compound	space group	system	theory	remark	result	experiment
Cr4Ru2O11	C2/m	-	PBE+U	-	net spin moment 0.57 Bohr magnetons per atom	-
InSc6N7	R-3m	-	PBEsol	-	V/N 11.4 Å^3/atom	-
InScSiS	P3m1	-	r2SCAN+rVV10	doubtful	DOS near EF (about ±0.2 eV) 0.155 states/eV per atom	-
Ga3AlN2P2	P3m1	+1.6% biaxial strain in the (0001) plane	PBEsol	-	out-of-plane strain ε⊥ for the (0001) orientation -0.778 %	-
Ta2CSi	R-3m	-	SCAN	-	DOS near EF (about ±0.2 eV) 0.626 states/eV per atom; ⟨vF⟩ 5.398 10⁵ m/s	-
Mg2Cd2Se3Te	Cm	-1.2% biaxial strain in the (001) plane	WC	-	calculated direct band gap 0.861 eV	-
MoNbS3Se	P3m1	-	GFN1-xTB (tight binding)	without LO-TO splitting	ω_max(Γ) 365 cm-1	-
antimony(III) telluride	-	sheet	PBE+D3(BJ)	-	calculated E_gap 0.78 eV	-
AlIn2ScN4	Pmmm	-	PBE	-	V/N 11.6 Å^3/atom	-
In4Cu7Ni	P-3m1	-	PET-OMat-S (machine-learned potential)	-	V/N 15.0 Å^3/atom	-
Sn2CdMgO6	R3	-0.5% biaxial strain in the (0001) plane	SevenNet-0+D3(BJ) (machine-learned potential)	-	V/N 12.3 Å^3/atom	-
PtZrS4	-	sheet, -1% uniaxial strain in its plane, at right angles to a shortest lattice vector	GFN1-xTB (tight binding)	-	energy relative to the unstrained structure 0.434 meV per atom; 2D uniaxial stress σ (positive in tension) -0.347 N/m	-
cubic double perovskite BYNO	-	+2% biaxial strain in the (111) plane, other dimensions held	PBEsol	-	energy relative to the unstrained structure 11.30 meV per atom; average in-plane stress (tensile positive) 6.167 GPa	-
Zn2As2O7	C2/m	+1.5% biaxial strain in the (100) plane	PBE	-	V/N 12.7 Å^3/atom	unstrained Zn2As2O7 (C2/c): volume 12.13 Å³/atom (240 K, diffraction)
MoWSe2Te2	P-6m2	-2% uniaxial strain along [11-20]	rev-vdW-DF2	-	V/N 22.6 Å^3/atom	-
alpha-cesium tin iodide	-	-1.6% uniaxial strain along [001]	PBEsol	-	V/N 46.0 Å^3/atom	unstrained CsSnI3 (Pnma): volume 43.59 Å³/atom (300 K, diffraction)
Zn2MgSe3	P3m1	-	PBE	-	conduction-band effective mass 0.12 mₑ	-
Al2PSb	P3m1	on the lattice of Al2PAs	PBE+D3(BJ)	-	calculated E_gap 0.00 eV	-
CrZr3N4	Pm-3m	-	SevenNet-0 (machine-learned potential)	-	lowest q = 0 optical phonon frequency ν_opt (minus sign if imaginary) -131.4 cm-1	-
hafnia	Pnma	-	PBEsol	doubtful	direction-averaged hole mass mh (harmonic mean) 2.961 mₑ	-
Fe3Si	Fm-3m	-	WC	-	net spin moment 1.25 Bohr magnetons per atom	net moment 1.2 μB/atom (roughly)
Mg2Na4SeS3	Fmm2	-	PBEsol	without LO-TO splitting	ω_max(Γ) 327 cm-1	-
Sn2Cs2Cl3Br3	P-4m2	+3.6% uniaxial strain along [100]	MACE-MPA-0+D3(BJ) (machine-learned potential)	-	energy relative to the unstrained structure 6.503 meV per atom; longitudinal stress in uniaxial tension (+) or compression (−) 1.493 GPa	-
SnSc2BaO6	R32	-	PBE+U+D3(BJ)-ATM	-	conduction-band effective mass 0.41 mₑ	-